Q: What does r2SCAN meta-GGA give for Cu$_{2}$Au$_{2}$Ag [C2/c] ((001)-plane biaxial strain: -0.75%)?
A: The a-axis length is 4.866 angstrom, the lattice parameter b is 13.55 angstrom, the lattice constant c is 4.928 angstrom, the volumetric mass density is 13.86 g/cm^3, the average nearest-neighbor distance ⟨d$_{NN}$⟩ is 2.649 angstrom and the minimum first-shell distance around Ag is 2.655 angstrom.

Task: estimate the r2SCAN meta-GGA result for Zr$_{2}$GaSb$_{3}$ [P-4m2].
Answer: a-axis length 3.933 angstrom, lattice constant c 8.769 angstrom, volumetric mass density 7.558 g/cm^3 and average nearest-neighbor distance ⟨d$_{NN}$⟩ 2.916 angstrom

When PtGe (Pnma) is measured, a = 5.732, b = 3.701, c = 6.088 Å (diffraction, on the paper's own axes).
Task: estimate the r2SCAN meta-GGA result for MnP-type PtGe [Pnma] (+1.5% biaxial strain in the (001) plane).
Answer: a-axis length 5.862 angstrom, lattice parameter b 3.773 angstrom, lattice constant c 6.022 angstrom, volumetric mass density 13.35 g/cm^3, average nearest-neighbor distance ⟨d$_{NN}$⟩ 2.487 angstrom and minimum first-shell distance around Pt 2.487 angstrom

Q: What does r2SCAN meta-GGA give for ZnCdSSe [Cm] (external pressure of 0.5 GPa)?
A: The a-axis length is 15.08 angstrom, the lattice parameter b is 4.037 angstrom, the lattice constant c is 7.070 angstrom, the volumetric mass density is 5.037 g/cm^3, the average nearest-neighbor distance ⟨d$_{NN}$⟩ is 2.417 angstrom and the minimum first-shell distance around Se is 2.453 angstrom.

Task: estimate the r2SCAN meta-GGA result for LiCu$_{2}$BiS$_{4}$ [I-42m].
Answer: a-axis length 5.504 angstrom, lattice constant c 11.04 angstrom, volumetric mass density 4.680 g/cm^3 and average nearest-neighbor distance ⟨d$_{NN}$⟩ 2.337 angstrom

Q: What does r2SCAN+D3(BJ) give for InGaS2 [R3m] (+1% uniaxial strain along [0001])?
A: The a-axis length is 3.716 angstrom, the lattice constant c is 48.29 angstrom, the volumetric mass density is 4.289 g/cm^3, the average nearest-neighbor distance ⟨d$_{NN}$⟩ is 2.428 angstrom, the minimum first-shell distance around Ga is 2.369 angstrom and the d$_{max}$ from Ga to its first coordination shell is 2.442 angstrom.

In the lab, ZnWO4 (wolframite, P2/c) shows a = 4.68, b = 5.712, c = 4.933 Å (powder x-ray diffraction, on the paper's own axes). In the lab, unstrained ZnWO4 (sanmartinite (wolframite type), P2/c) shows a density of 7.872 g/cm³ (298 K, X-ray density, X-ray diffraction).
Task: estimate the HSE06 hybrid DFT result for ZnWO4 [P2/c] (+2% uniaxial strain along [010]).
Answer: a-axis length 4.679 angstrom, lattice parameter b 5.865 angstrom, lattice constant c 4.881 angstrom, volumetric mass density 7.768 g/cm^3, average nearest-neighbor distance ⟨d$_{NN}$⟩ 1.861 angstrom and minimum first-shell distance around O 1.779 angstrom

In experiments on K3Zn2F7 (I4/mmm), a = 4.063, c = 21.22 Å (Sr3Ti2O7 type).
Q: What does r2SCAN meta-GGA give for K$_{3}$Zn$_{2}$F$_{7}$ [I4/mmm]?
A: The a-axis length is 4.050 angstrom, the lattice constant c is 21.09 angstrom, the volumetric mass density is 3.659 g/cm^3 and the average nearest-neighbor distance ⟨d$_{NN}$⟩ is 2.186 angstrom.

Q: What does r2SCAN meta-GGA give for ordered Sn$_{0.125}$Si$_{0.875}$ [P-4m2]?
A: The a-axis length is 3.940 angstrom, the lattice constant c is 11.19 angstrom, the volumetric mass density is 3.015 g/cm^3, the average nearest-neighbor distance ⟨d$_{NN}$⟩ is 2.394 angstrom, the minimum first-shell distance around Si is 2.368 angstrom and the d$_{max}$ from Si to its first coordination shell is 2.543 angstrom.

Q: What does HSE06 hybrid DFT give for Al2PSb [R3m] (+0.75% uniaxial strain along [0001])?
A: The a-axis length is 4.104 angstrom, the lattice constant c is 40.79 angstrom, the volumetric mass density is 3.462 g/cm^3, the average nearest-neighbor distance ⟨d$_{NN}$⟩ is 2.472 angstrom, the minimum first-shell distance around Al is 2.381 angstrom and the d$_{max}$ from Al to its first coordination shell is 2.669 angstrom.

Q: What does r2SCAN+rVV10 give for ScInSb$_{2}$S$_{6}$ [R3m] ((0001)-plane biaxial strain: -3%)?
A: The a-axis length is 3.705 angstrom, the lattice constant c is 56.31 angstrom, the volumetric mass density is 4.433 g/cm^3, the average nearest-neighbor distance ⟨d$_{NN}$⟩ is 2.597 angstrom, the minimum first-shell distance around Sc is 2.465 angstrom and the d$_{max}$ from Sc to its first coordination shell is 2.733 angstrom.

Q: What does r2SCAN meta-GGA give for ordered ZrW$_{0.5}$Mo$_{1.5}$ [R-3m]?
A: The a-axis length is 5.363 angstrom, the lattice constant c is 13.22 angstrom, the volumetric mass density is 9.894 g/cm^3 and the average nearest-neighbor distance ⟨d$_{NN}$⟩ is 2.838 angstrom.